DFT results

| formula | space group | measured | method | remark | result |
|---|---|---|---|---|---|
| cubic strontium fluoride | Fm-3m, no. 225 | thermal conductivity 9.9 W/(m K) (295 K) | r2SCAN | doubtful: two programs disagree under PBEsol | directionally averaged lattice thermal conductivity κL at 300 K 10.70 W/(m·K); average lattice thermal conductivity of the isotopically pure crystal at 300 K 10.72 W/(m·K) |
| anatase TiO2 | I41/amd | TiO2 (I41/amd): thermal conductivity 13.9 W/(m K) (film, 345 nm, in the basal plane, 295 K, beam-offset time-domain thermoreflectance), thermal conductivity 4.3 W/(m K) (film, 345 nm, along c, 295 K, time-domain thermoreflectance); TiO2 (anatase, I41/amd): thermal conductivity 5.7 W/(m K) (300 nm polycrystalline sputtered film, through-thickness, electrical conductivity below 3 S/m, pulsed light heating thermoreflectance) | PET-MAD-S 1.6 (machine-learned potential) | - | directionally averaged lattice thermal conductivity κL at 300 K 8.696 W/(m·K); lattice thermal conductivity perpendicular to the c axis at 300 K 10.36 W/(m·K); c-axis phonon thermal conductivity κph at T = 300 K 5.373 W/(m·K); average lattice thermal conductivity of the isotopically pure crystal at 300 K 8.721 W/(m·K) |